La$_2$PbZrO$_6$ (R-3) | DFT-PBEsol | E$_{form}$: -2.98 eV atom⁻¹
ordered Ge$_{0.125}$Si$_{0.875}$C (P3m1) | DFT-PBE | E$_{form}$: -0.18 eV atom⁻¹
hafnium silicate (C2) | DFT-PBEsol (remark: doubtful: it includes the strain energy of another functional's geometry) | E$_{form}$: -2.94 eV atom⁻¹ [lab value: HfSiO4 (I41/amd): formation enthalpy = -2050 kJ/mol, or -3.542 eV/atom (powder, 298 K, drop solution calorimetry)]
In3GaTe4 (I-42m) | DFT (LDA) (remark: doubtful: it includes the strain energy of another functional's geometry) | E$_{form}$: -0.24 eV atom⁻¹
Ni$_4$PtGe$_3$ (Pm) | DFT (LDA) | E$_{form}$: -0.30 eV atom⁻¹
YMn4Ni (Cmcm) | DFT-PBE | E$_{form}$: 0.17 eV atom⁻¹
Y$_8$O$_8$STe$_3$ (P4/mmm) | DFT-PBEsol | E$_{form}$: -3.08 eV atom⁻¹
LiCdN (P2$_1$/c) | PBE+D3(BJ) (remark: doubtful: it includes the strain energy of another functional's geometry) | E$_{form}$: 0.01 eV atom⁻¹